Calculated properties

We ran hybrid DFT (HSE06) on MgBa2Se3 in Pnma and found that its calculated E_gap is 2.85 eV.

As measured, In2TiO5 (Pnma) has a density of 6280 kg/m³, or 6.28 g/cm³. We ran hybrid DFT (HSE06) on indium titanate in Pnma and found that its calculated minimum direct band gap is 3.77 eV, its calculated band gap with SOC is 3.74 eV, its ρ_calc is 6.28 g/cm3 and its decomposition energy (negative if stable) is 9 meV atom⁻¹.

When CoMgLa3SrO8 in Amm2 is calculated with r2SCAN+U, the magnetic moment per atom is 0.29 μB per atom.

We ran DFT (r2SCAN) on the (001) surface of Al5Cu2Mn9 in P4mm and found that its surface energy γ is 1.76 J/m².

We ran r2SCAN+rVV10 on SnPbTe2 in Pmc21 and found that its ΔH_f is -0.36 eV per atom.

We ran DFT (r2SCAN) on Au16Zr36SiC18P in Pm and found that its magnetic moment per atom is 0.00 μB per atom.

We ran G₀W₀@r2SCAN (with r2SCAN's spin-orbit coupling added) on Cd2Cs2O3 in C2/m and found that its minimum vertical band gap from one-shot GW with spin-orbit coupling is 2.60 eV and its calculated energy difference between the lowest direct and fundamental quasiparticle gaps (G₀W₀ including spin–orbit coupling) is 0.05 eV.

We ran DFT (r2SCAN) on AlGa2TlAs4 in I-4 and found that its rigidity modulus is 39 GPa and its elastic modulus is 97 GPa.

We ran DFT (r2SCAN) on manganese arsenide in P63/mmc (elements: metals) and found that its lowest antisite pair formation energy is 3.62 eV.

When NaSbO3 (R-3) is measured, the volume is 12.92 Å³/atom (diffraction). We ran hybrid DFT (HSE06) on brizziite (sodium antimonate) and found that its V/N is 13.1 Å³/atom.

We ran r2SCAN+rVV10 on PoO4Te in Pca21 and found that its V/N is 15.0 Å³/atom.

When ZrTe2O6 in P21 is calculated with DD-r2SCANH with spin-orbit coupling, the calculated E_gap is 6.23 eV.

When hexagonal GaInO3 in P63/mmc is calculated with DFT (PBEsol), the rigidity modulus is 76 GPa and the elastic modulus is 202 GPa.

We ran DFT (r2SCAN) on Pa3ThY3Ge2Si11 in Pm and found that its V/N is 19.7 Å³/atom.

When the (0001) surface of Hg2Hf4Sc2LiB12 in P-3m1 is calculated with DFT (r2SCAN), the workfunction is 4.33 eV.

We ran DFT (r2SCAN) on the (0001) surface of Nb13Hg3N12 in P-6m2 and found that its surface energy γ is 0.32 J/m².

We ran hybrid DFT (HSE06) on Zn4GeTe5 in P3m1 and found that its calculated minimum direct band gap is 1.88 eV.

We ran DFT (r2SCAN) on FeNi4Pt4Au2 in R-3m (remark: the magnetic order is undecided) and found that its maximum magnetic moment on an individual atom is 3.22 μB, its magnetisation μ_0M is 0.57 T, its unsigned degree of spin polarisation at E_F is 55 % and its magnetic energy difference ΔE = E_other − E_FM (lowest-energy other order) is 3 meV per magnetic atom.

When Mo4FeCo3LaBa7O24 in R3m is calculated with DFT (r2SCAN), the rigidity modulus is 60 GPa and the elastic modulus is 159 GPa.

We ran DFT (r2SCAN) on the (111) surface of Li4Cu2AlSn2BS10 in P2221 and found that its surface energy γ is 0.51 J/m².

When BaSiS3 in Pnma is calculated with DFT (r2SCAN), the V/N is 24.7 Å³/atom.

When Ge3Sb4O12 in I-43d is calculated with hybrid DFT (HSE06), the calculated minimum direct band gap is 4.82 eV.

We ran DFT (r2SCAN) on Mn3FeOs4 in P4/mmm and found that its maximum magnetic moment on an individual atom is 3.19 μB, its magnetisation μ_0M is 0.03 T and its unsigned degree of spin polarisation at E_F is 3 %.

We ran DFT (PBEsol) on the (001) surface of In2Tl2PtPd3CaBa in Pm and found that its surface energy γ is 0.76 J/m².